Within HSE06@PBE, Bi2InGaO6 in P-6m2 is found to have a calculated band gap of 2.34 eV.
Within PBE+D3(BJ), Sn$_4$GeSi$_3$ in Pm, #6 is found to have a calculated band gap of 0.00 eV.
Within GGA-PBEsol, Sn2Si3Ge5 in R3m (+1.5% uniaxial strain along [0001]) is found to have a calculated band gap of 0.00 eV.
Within HSE, AlBN$_2$ in P3m1, #156 is found to have a calculated band gap of 5.51 eV.
Within GGA-PBE, In$_3$PAsBi in Pm, #6 (biaxial ε$_∥$ = -1.6%, (001) plane) is found to have a calculated band gap of 0.00 eV.
strontium zinc tungstate in P2$_1$/c, #14 (biaxial ε$_∥$ = -0.75%, (001) plane) was studied in GGA-PBE, where its calculated band gap equals 3.09 eV.
As measured, AgCl (Fm-3m) has a band gap of 3.25 eV. rock-salt silver chloride in Fm-3m, #225 was studied in GW (G₀W₀@LDA), where its calculated band gap equals 2.34 eV.
Pt$_6$GeSi$_2$ in P-62m, #189 (biaxial ε$_∥$ = +2%, (0001) plane) was studied in PW91, where its calculated band gap equals 0.00 eV.
Measurements on GaN (zincblende, F-43m) at ambient pressure find a band gap of 3.3 eV (0 K, direct). zinc-blende gallium nitride in F-43m, #216 (at 6 GPa) was studied in GW (G₀W₀@PBE), where its calculated band gap equals 2.98 eV.
Experiment gives CdMnTe2 (alloy, F-43m) a band gap of 2.2 eV (293 K, optical absorption edge). CdMnTe2 in Pm was studied in rSCAN, where its calculated band gap equals 1.63 eV.
BaPbZr$_2$O$_6$ in Amm2, #38 (biaxial ε$_∥$ = -1%, (100) plane) was studied in GGA-PBEsol, where its calculated band gap equals 3.40 eV.
In experiments on unstrained AlAs (zinc blende, F-43m), the band gap is 2.1 eV (photoresponse of surface barrier contact). Within GGA-PBE, aluminum arsenide (biaxial ε$_∥$ = -0.75%, (001) plane) is found to have a calculated band gap of 1.44 eV.
ZnGeSi2O7 in C2 (in the ZnSnSi2O7 lattice) was studied in GGA-PBEsol, where its calculated band gap equals 2.58 eV.
An atomically thin sheet of TaWS$_3$Se (uniaxial strain ε$_{yy}$ = -2%, y in-plane and ⊥ shortest lattice vector) was studied in GGA-PBE, where its calculated band gap equals 0.00 eV.
YSc2N3 in P-3m1 (-2% uniaxial strain along [0001]) was studied in WC, where its calculated band gap equals 0.00 eV.
SnGe$_2$N$_4$ in Pm, #6 was studied in HSE06@PBE, where its calculated band gap equals 2.11 eV.
When unstrained InTe (I4/mcm) is measured, the band gap is 0.22 eV (polycrystal, optical absorption). Within PBEsol+D3(BJ), InTe in R3m (-1.2% biaxial strain in the (0001) plane) is found to have a calculated band gap of 0.35 eV.
Measurements on AlSb (F-43m) find a band gap of 1.65 eV (300 K). Within TPSS, wurtzite aluminum antimonide in P6$_3$mc, #186 is found to have a calculated band gap of 1.13 eV.
Within PBE0+D3(BJ), Y$_3$In$_2$Al$_2$GaN$_8$ in Cm, #8 (-2.4% axial strain in the [100] direction) is found to have a calculated band gap of 3.12 eV.
Within HSE, In$_2$GaAl$_2$P$_5$ in R3m, #160 (ε = +3.6% along [1-100], all other strain components zero) is found to have a calculated band gap of 1.70 eV.
Nb$_2$Zr$_2$TiN$_5$ in R-3m, #166 was studied in GGA-PBEsol, where its calculated band gap equals 0.00 eV.
Within HSE, a sheet of CrOCl (+1.6% biaxial strain in its plane) is found to have a calculated band gap of 3.35 eV.
Within rev-vdW-DF2, YLu$_3$Ni$_4$Sb$_4$ in P-43m, #215 (at 3 GPa) is found to have a calculated band gap of 0.21 eV.
Within HSEsol, Hf2TiSiO8 in I-4m2 is found to have a calculated band gap of 5.49 eV.